| crystal | symmetry | method | result | measured |
|---|---|---|---|---|
| TlNiO3 | Pnma | hybrid DFT (HSE06) | maximum absolute local magnetic moment on Ni (atomic-sphere integration) 1.20 Bohr magnetons | - |
| C8H10Cu2F4N4O2 | P21/c | hybrid DFT (HSE06) | maximum absolute local magnetic moment on Cu (atomic-sphere integration) 0.79 Bohr magnetons | - |
| Sr2TaMoO6 | I4/m | hybrid DFT (HSE06) | maximum absolute local magnetic moment on Mo (atomic-sphere integration) 1.61 Bohr magnetons | - |
| VSbO2 | C2/m | hybrid DFT (HSE06) | maximum absolute local magnetic moment on V (atomic-sphere integration) 1.64 Bohr magnetons | - |
| Mn7F16 | R-3 | hybrid DFT (HSE06) | maximum absolute local magnetic moment on Mn (atomic-sphere integration) 4.18 Bohr magnetons | - |
| low-temperature orthorhombic La2NiO4 | - | hybrid DFT (HSE06) | maximum absolute local magnetic moment on Ni (atomic-sphere integration) 1.64 Bohr magnetons | ordered moment 1.7 μB (for Ni, roughly, by neutron diffraction) |
| Sr3RhTi2O9 | P-3m1 | hybrid DFT (HSE06) | maximum absolute local magnetic moment on Rh (atomic-sphere integration) 0.56 Bohr magnetons | - |
| HfTiF6 | R-3m | hybrid DFT (HSE06) | maximum absolute local magnetic moment on Ti (atomic-sphere integration) 1.42 Bohr magnetons | - |
| cerium monoxide | Fm-3m | hybrid DFT (HSE06) | maximum absolute local magnetic moment on Ce (atomic-sphere integration) 0.95 Bohr magnetons | - |
| KCrVBr6 | P-31c | hybrid DFT (HSE06) | maximum absolute local magnetic moment on Cr (atomic-sphere integration) 2.97 Bohr magnetons; maximum absolute local magnetic moment on V (atomic-sphere integration) 2.57 Bohr magnetons | - |
| Ag2CoF6 | P42/mnm | hybrid DFT (HSE06) | maximum absolute local magnetic moment on Co (atomic-sphere integration) 3.14 Bohr magnetons; maximum absolute local magnetic moment on Ag (atomic-sphere integration) 0.32 Bohr magnetons; maximum absolute local magnetic moment on F (atomic-sphere integration) 0.12 Bohr magnetons | - |
| LiMnCl3 | R-3 | hybrid DFT (HSE06) | maximum absolute local magnetic moment on Mn (atomic-sphere integration) 4.49 Bohr magnetons | - |
| Mn2TiF8 | C2/m | hybrid DFT (HSE06) | maximum absolute local magnetic moment on Mn (atomic-sphere integration) 4.26 Bohr magnetons | - |
| Cs3Rb3VBr8 | R-3m | hybrid DFT (HSE06) | maximum absolute local magnetic moment on V (atomic-sphere integration) 2.65 Bohr magnetons | - |
| FrNiI3 | P63/mmc | hybrid DFT (HSE06) | maximum absolute local magnetic moment on Ni (atomic-sphere integration) 1.56 Bohr magnetons | - |
| Sr3CuNb2O9 | C2/m | hybrid DFT (HSE06) | maximum absolute local magnetic moment on Cu (atomic-sphere integration) 0.77 Bohr magnetons | - |